Ni8SnGe (space group C2/m), on the lattice of Pd8SnGe; r2SCAN meta-GGA (remark: without LO-TO splitting); top zone-centre optical mode: 195 cm-1
Mg3Y2La (space group P4/mmm, No. 123), in the Mg3Y2Sc lattice; r2SCAN meta-GGA (remark: without LO-TO splitting); top zone-centre optical mode: 250 cm-1
beryllium monoxide (space group Pm-3n, No. 223), under 10 GPa pressure; r2SCAN meta-GGA; atomic volume: 8 A^3/atom; vs measured: BeO (P63mc) at ambient pressure: volume 6.90 Å³/atom (diffraction)
CsAu2RhCl6 (space group R-3, No. 148); HSE06 hybrid DFT; computed band-gap energy: 2.7 eV
CaZn3Al4 (space group P4/mmm, No. 123); GGA-PBEsol; electron-phonon resistivity at 300 K: 11 μΩ-cm
MgIrZn2 (space group I-4m2, No. 119); HSE06 hybrid DFT; computed band-gap energy: 0.0 eV
Cs2KCo3Se6 (space group C2/m, No. 12); r2SCAN meta-GGA (remark: doubtful); directionally averaged hole effective mass (harmonic mean): 2.698 m_0
CaAg2La (space group Fm-3m, No. 225), in the CaMg2La lattice; GGA-PBEsol; mean nearest-neighbour (NN) spacing: 3.394 Å; average distance from the Ag site to its 8 nearest neighbors: 3.394 Å
TiMnTe4 (space group P-3m1, No. 164), [11-20], [0001] shear strain component = +1.5%; rVV10; wavenumber of the lowest-lying optical phonon at the Brillouin zone centre (negative if imaginary): 22.93 cm-1
BaZnOPo (space group P63mc); GGA-PBEsol (remark: doubtful: two programs disagree under PBEsol); static εr: 14
KAu (space group Fm-3m); CHGNet 0.3.0 (machine-learned potential); atomic volume: 40 A^3/atom
Al2Ge2O7 (space group C2/m, No. 12); r2SCAN meta-GGA; E_form: -2.4 eV/atom
delta-Al3Ni2 (space group P-3m1, No. 164), [0001], [11-20] shear strain component = +0.75%; MEAM (force field); wavenumber of the lowest-lying optical phonon at the Brillouin zone centre (negative if imaginary): 201.9 cm-1
ScIr2In (space group Fm-3m, No. 225); TM; atomic volume: 16 A^3/atom
La2PtAg (space group P4/mmm, No. 123); GGA-PBEsol; B0: 73 GPa
Zr4ZnSiC2 (space group P-6m2, No. 187); r2SCAN meta-GGA; density of states N(E) averaged over approximately EF ± 0.2 eV: 0.513 states/eV per atom